Compound; Symmetry; Case; Functional; Remark; Result; measured
MoN2V; #164; -; LDA; -; atomic volume 9.0 Å³/atom; -
Al2CHf6N; #12; -; GGA-PBEsol; -; atomic volume 16.6 Å³/atom; -
MoSSe; #187; neutral S vacancy, 24-atom host supercell, chemical potentials taken from the elemental phases; r2SCAN+rVV10; doubtful: it includes the strain energy of another functional's geometry; formation energy E_f 3.54 eV; -
BiO4PS4Ta2; #8; 2D sheet, thickness of 2 layers; HSE06; -; calculated energy band gap 2.83 eV; -
CrVO4-type FeO4V; -; -; GGA-PBE; not the ground state; atomic volume 12.3 Å³/atom; volume 11.86 Å³/atom (diffraction)
CdZnTe2; R3m; (11-20) surface, 4.5 Å film; GGA-PBE; -; E_surf 0.16 J/m^2; -
Ni2Au3Al3; P4mm; (110) surface, 6.9 Å film; GGA-PBE; -; vacuum work function 4.57 eV; -
PbSSnTe; #160; -; LDA; -; formation energy from the elements -0.41 eV/atom; -